DFT results

When substitutional Ga on the Ge site (Ga(Ge)) (6-fold site) in monoclinic Cu1 Ge2 Mn2 [P2/c] (1-in-12 replacement) is calculated with BEEF-vdW, the electronic DOS in a window of about ±0.4 eV centered on the Fermi energy is 0.556 states/eV per atom, the spin polarization around the Fermi energy is -6.99 %, the total magnetization of the cell is 21.01 Bohr magnetons and the max. atomic spin moment ms is 2.015 Bohr magnetons.

We ran GFN1-xTB (tight binding) on rhombohedral Ga1 In6 N7 [R3̄] and found that its c44 is 91.87 GPa and its Poisson's ratio (Voigt–Reuss–Hill average) is 0.254.

We ran GGA-PBEsol on tetragonal Ni1 O6 Ta2 [P4₂/mnm] and found that its max. atomic spin moment ms is 1.538 Bohr magnetons. Measurements on it find an ordered moment of 1.6 μB (for Ni, 1.5 K, neutron powder diffraction).

When tetragonal perovskite SnTiO₃ [P4mm] is calculated with r2SCAN+rVV10, the bulk modulus B0 is 85 GPa. In experiments on SnTiO3 (R-3), the bulk modulus is 23 GPa (synchrotron powder diffraction in a diamond anvil cell to 19 GPa).

When monoclinic Nb2 O6 Sn1 [C2/m] is calculated with BLYP, the formation energy from the elements is -2.61 eV per atom.

When substitutional As on the Ge site (As(Ge)) (site 2 of 4) in rhombohedral Ge4 Sn3 [R3̄m] (1-in-24 replacement) is calculated with GGA-PBEsol (remark: doubtful: it relaxed to a cell whose proportions differ from the given one's by over 8%), the electronic DOS in a window of about ±0.4 eV centered on the Fermi energy is 0.149 states/eV per atom.

When substitutional P on the Te site (P(Te)) (site 7 of 8) in triclinic Hg10 S1 Se1 Te8 [P1] (1-in-16 replacement) is calculated with TM (remark: doubtful: it includes the strain energy of another functional's geometry), the substitution energy is 0.94 eV.

We ran r²SCAN on the (010) facet of monoclinic Cd1 Pb5 S6 [C2/m] (12.3 Å slab) and found that its ionization potential (IP) is 4.77 eV.

We ran GGA-PBEsol on rhombohedral Cd3 Mg2 S1 Se4 [R3m] and found that its c13 is 35.90 GPa, its c33 is 81.32 GPa, its c44 is 13.36 GPa, its Poisson's ratio (Voigt–Reuss–Hill average) is 0.362, its longitudinal sound speed in the polycrystalline material is 3.969 km/s and its isotropic aggregate VS is 1.845 km/s.

When the (100) surface of CaIrGa3 [I4mm] (8.4 Å film) is calculated with r2SCAN+SOC, the electronic DOS in a window of about ±0.2 eV centered on the Fermi energy is 0.488 states/eV per atom.

We ran OFR2 on a neutral Hg vacancy (V(Hg)) (next to 4 Se) in monoclinic Cd2 Hg2 S1 Se3 [Pm] (supercell size: 32 atoms, reference: pure elements) (remark: doubtful: it includes the strain energy of another functional's geometry) and found that its formation enthalpy is 2.35 eV.

We ran WC on a neutral In vacancy (V(In)) in cubic In1 Mn4 Nb1 [F4̄3m] (24-site supercell) and found that its electronic DOS in a window of about ±0.4 eV centered on the Fermi energy is 1.527 states/eV per atom, its spin polarization around the Fermi energy is -11.96 %, its total magnetization of the cell is 32.31 Bohr magnetons and its max. atomic spin moment ms is 2.306 Bohr magnetons.

When a neutral In-on-Sn antisite (In(Sn)) (next to 3 Cu) in trigonal Au1 Cu1 In2 Sn4 [P3m1] (supercell size: 32 atoms, reference: pure elements) is calculated with LDA (remark: doubtful: it includes the strain energy of another functional's geometry), the formation enthalpy is -0.03 eV.

When a neutral Pt-on-Ni antisite (Pt(Ni)) (site 2 of 3) in rhombohedral Ni3 O6 Pt1 [R3] (40-site supercell) is calculated with r2SCAN50, the calculated largest spacing between adjacent energy levels near the Fermi level is 3.458 eV, the calculated highest occupied to lowest unoccupied eigenvalue gap is 3.458 eV, the total magnetization of the cell is 4 Bohr magnetons and the max. atomic spin moment ms is 1.821 Bohr magnetons.

We ran LDA on substitutional Pd on the Co site (Pd(Co)) in B2 CoGa [Pm3̄m] (1-in-16 replacement) and found that its electronic DOS in a window of about ±0.4 eV centered on the Fermi energy is 0.658 states/eV per atom, its total magnetization of the cell is 0.000 Bohr magnetons and its max. atomic spin moment ms is 0.000 Bohr magnetons.

When monoclinic Ba5 Mg1 [C2/m] is calculated with mBEEF, the electronic DOS in a window of about ±0.2 eV centered on the Fermi energy is 1.388 states/eV per atom.

We ran PBEsol+DMFT on a neutral Nb-on-Mn antisite in ZrNbMn4 [F-43m] (24-atom cell) and found that its largest paramagnetic-state d-shell local moment at long times is 1.091 Bohr magnetons and its maximum short-time (τ = 0) d-shell moment is 2.320 Bohr magnetons.

When tetragonal Ca2 Ga1 Ir2 Si1 [P4mm] is calculated with HSE, the calculated band gap Eg is 0.00 eV.

When the (100) surface of SrRh2As2 [P21/c] (8.4 Å film) is calculated with OFR2, the workfunction is 3.93 eV.

We ran v2-sregTM on trigonal O6 Ru1 Sr1 Te1 [P312] and found that its max. atomic spin moment ms is 1.460 Bohr magnetons.

We ran r²SCAN on substitutional Co on the As site (Co(As)) in tetragonal As1 Cu3 Se4 [I4̄2m] (1-in-4 replacement) and found that its substitution energy is -0.32 eV.

We ran r²SCAN on a neutral Ge-on-Mn antisite (site 2 of 3) in Mn5Co6Ge [Immm] (24-atom cell, from the pure elements) and found that its formation enthalpy is -0.09 eV.

We ran r²SCAN on the (010) surface of BaMg5Pt2 [Immm] (4.1 Å film) and found that its surface energy per unit area is 0.80 J/m2.

When monoclinic Fe1 Pd2 Pt2 [Cm] is calculated with HSE12, the net magnetization is 1.02 Bohr magnetons per atom.

When a neutral S-on-Se antisite (S(Se)) in monoclinic As1 Na1 S1 Se1 [Cc] (32-site supercell) is calculated with r2SCAN+D3(BJ)-ATM, the calculated largest spacing between adjacent energy levels near the Fermi level is 1.369 eV and the calculated highest occupied to lowest unoccupied eigenvalue gap is 1.369 eV.

We ran r²SCAN on a neutral As vacancy (V(As)) (site 1 of 3) in monoclinic Al5 As3 Ga1 P3 [Pm] (24-site supercell) (remark: doubtful) and found that its total magnetization of the cell is 0.923 Bohr magnetons.

We ran DD-RSH-CAM+SOC on monoclinic Cl8 Sn3 [P2₁/c] and found that its calculated band gap Eg is 3.60 eV.

We ran PET-OMat-S (machine-learned potential) on the (001) facet of orthorhombic Al1 Ir1 Mo1 [Imma] (11.2 Å slab) and found that its surface energy per unit area is 2.11 J/m2.

When a neutral Ga vacancy in In2GaSe3 [C2/m] (36-atom cell, from the pure elements) is calculated with r2SCAN+D3(BJ), the formation enthalpy is 3.42 eV.

When a neutral Zn vacancy (V(Zn)) in monoclinic Hg1 Te3 Zn2 [Cm] (30-site supercell) is calculated with HSE (remark: doubtful: the run may have ended in a false, metastable or unconverged electronic or spin state), the calculated largest spacing between adjacent energy levels near the Fermi level is 1.356 eV and the calculated highest occupied to lowest unoccupied eigenvalue gap is 0.000 eV.

We ran r2SCAN+rVV10 on orthorhombic Mn1 O4 W1 [Cmcm] (remark: not the ground state) and found that its max. atomic spin moment ms is 4.353 Bohr magnetons. Measurements on Mn1 O4 W1 (P2/c) find an ordered moment of 4.42 μB (for Mn).

When Cu substituting for Ag (10-fold site) in Ba5Ag3 [Fmmm] (1 in 12) is calculated with r²SCAN, the substitution energy is 0.84 eV.